When a (0001)-oriented slab of zirconium (thickness ≈ 8 Å, Ta substituted for the outermost Zr) is calculated with r2SCAN meta-GGA, the work function is 4.28 eV.
We ran DFT (PBEsol) on AuGaAl(110) (space group P4mm) (t_film = 10.8 Å) and found that its work function is 4.63 eV.
When Ta2NbGe4Si2(001) (space group C222) (t_film = 20.0 Å) is calculated with r2SCAN meta-GGA, the work function is 4.41 eV.
When the (110) surface of rock-salt InP (space group Fm-3m) (7.8 Å film) is calculated with rev-vdW-DF2, the work function is 5.08 eV. Experiment gives InP (F-43m) a work function of 4.45 eV (single crystal, (110) face, n-type surface).
We ran DFT (PBE) on Nb substituting for W in a sheet of WSeTe (25% Nb) (remark: doubtful) and found that its work function is 4.75 eV.
When P on the S site (P(S)) (next to 1 Mo and 2 Ta) in a sheet of TaMoS4 (doped with 12.5% phosphorus) is calculated with r2SCAN meta-GGA (remark: doubtful), the work function is 6.10 eV.
When fcc aluminium(110) (t_film = 8.5 Å) is calculated with rSCAN, the work function is 3.99 eV. In experiments on the (110) surface of Al (Fm-3m), the work function is 4.3 eV (fcc, (110) face, ultraviolet photoemission).
We ran r2SCAN meta-GGA on L21 NbRu2Al(110) (t_film = 4.3 Å) and found that its work function is 4.62 eV.